formula & space group & system & lab value & theory & remark & result \\
\hline
Pb$_{4}$SnSSe$_{4}$ (110) & I4/m & 13.5 Å film & - & DFT (r2SCAN) & - & electron affinity (EA) 3.4 eV \\
Bi10Te3 & R-3m & neutral Bi vacancy (site 2 of 5), 52-atom cell, Bi-rich & - & DFT-LDA & doubtful: it includes the strain energy of another functional's geometry & energy of formation 1.9 eV \\
Lu$_{2}$ZrO$_{5}$ (001) & Cmcm & 10.7 Å film & - & HISS+SOC & - & theoretical direct band gap 5.224 eV \\
In4GaAs3Sb2 & Cm & neutral Sb vacancy (next to 1 Ga and 3 In), 30-atom cell, from the pure elements & - & r2SCAN+D3(BJ)-ATM & doubtful: it includes the strain energy of another functional's geometry & energy of formation 2.1 eV \\
Co3NiAl3 & R3m & Ru substituting for Co (site 1 of 3), 16.7% Ru & - & SOGGA11 & - & N(E) within ~0.4 eV of E$_{F}$ 1.089 states/eV per atom; spin polarisation near the Fermi level -35.83 %; largest atomic spin magnetic moment 1.169 Bohr magnetons \\
La$_{2}$Zr$_{2}$O$_{7}$ pyrochlore & - & O-site P (P$_{O}$) (next to 4 La), 1 in 28 & - & TPSSh & - & theoretical maximum bandgap in the neighbourhood of the Fermi energy 2.747 eV; theoretical occupied-unoccupied gap 1.181 eV; total magnetization of the cell 1 Bohr magnetons; largest atomic spin magnetic moment 0.330 Bohr magnetons \\
Zr$_{2}$TiV$_{6}$Mn$_{3}$ & Immm & - & - & MACE-MPA-0 (machine-learned potential) & - & formation energy from the elements 0.0 eV per atom \\
IrCu$_{2}$Al$_{3}$ & P4/mmm & neutral antisite Al on the Cu sublattice (Al$_{Cu}$), 24-atom cell & - & hybrid DFT (HSE06) & - & N(E) within ~0.4 eV of E$_{F}$ 0.255 states/eV per atom \\
RhCo (100) & I4$_{1}$/amd & 5.4 Å film & - & DFT-LDA & - & work function Φ 5.0 eV \\
Ca$_{2}$NbPt$_{3}$Ge$_{4}$ & P$\bar{4}$m2 & neutral Ge-site vacancy (V$_{Ge}$) (site 1 of 3), 30-atom cell & - & DFT (r2SCAN) & - & N(E) within ~0.4 eV of E$_{F}$ 0.447 states/eV per atom \\
BaPdI4O12 & P1 & neutral O vacancy (site 4 of 12), 36-atom cell & undoped BaPdI4O12 (P1): band gap 1.97 eV (UV-vis diffuse reflectance) & DFT (r2SCAN) & - & theoretical maximum bandgap in the neighbourhood of the Fermi energy 1.842 eV; theoretical occupied-unoccupied gap 1.842 eV \\
Mg$_{7}$Al & I4/mmm & neutral native Mg interstitial (Mg$_{i}$), 40-atom cell, Al-rich & - & PET-OMat-S (machine-learned potential) & - & energy of formation 1.6 eV \\
KAuC$_{2}$ (110) & P4/mmm & 14.9 Å film & - & BEEF-vdW & - & electron affinity (EA) 3.1 eV \\
Sc$_{3}$IrRh$_{2}$Sn$_{3}$ & P$\bar{6}$2m & - & - & rev-vdW-DF2 & - & N(E) within ~0.2 eV of E$_{F}$ 0.665 states/eV per atom \\
PuGa3 & R-3m & - & - & DFT-LDA & - & N(E) within ~0.4 eV of E$_{F}$ 1.294 states/eV per atom; largest atomic spin magnetic moment 4.819 Bohr magnetons \\
GeBi2Te4 & R-3m & Ti substituting for Bi, 1 in 8 & - & TASK & - & total magnetization of the cell 1 Bohr magnetons; largest atomic spin magnetic moment 0.974 Bohr magnetons \\
SiGe & R3 & Ge-site Sb (Sb$_{Ge}$) (next to 2 Ge and 2 Si), 1 in 16 & - & MACE-MPA-0 (machine-learned potential) & - & energy of substitution 0.1 eV \\
Mg5Au3 & I4/mcm & (100) surface, 10.6 Å film & - & DFT (PBEsol) & - & work function Φ 4.0 eV \\
Ti$_{2}$NbCo$_{3}$ & Imma & neutral antisite Ti on the Nb sublattice (Ti$_{Nb}$), 24-atom cell & - & DFT (PBEsol) & - & N(E) within ~0.4 eV of E$_{F}$ 0.885 states/eV per atom \\
V$_{2}$MnBr$_{6}$ & C2/m & 2D form, 1 layer & - & PET-OMat-S (machine-learned potential) & not the ground state; doubtful: it includes the strain energy of another functional's geometry & formation energy from the elements -1.0 eV per atom \\
CsNa$_{2}$AgO$_{2}$ & Fmmm & - & - & DD-RSH-CAM & - & strong-absorption onset (α = 10 μm⁻¹) 5.186 eV; R(589 nm) 8.948 %; real refractive index (589 nm) 1.854; optical constant k at λ = 589 nm 0.000; real refractive index (193 nm) 2.413; optical constant k at λ = 193 nm 0.716 \\
SrTiF$_{6}$ (001) & Fm$\bar{3}$m & 12.8 Å film & - & hybrid DFT (HSE06) & - & electron affinity (EA) 3.7 eV \\
Mg$_{3}$Ni$_{2}$O$_{6}$ & I4/mmm & - & - & PBEsol+DMFT & - & maximum dynamically screened moment of a d shell in the paramagnetic state 0.923 Bohr magnetons; maximum equal-time d-shell moment 1.371 Bohr magnetons; quasi-particle mass in units of the bare band mass 4.513 \\
Nb$_{2}$MoCu & P4/mmm & neutral antisite Nb on the Cu sublattice (Nb$_{Cu}$), 32-atom cell, from the pure elements & - & WC & doubtful: it includes the strain energy of another functional's geometry & energy of formation 0.1 eV \\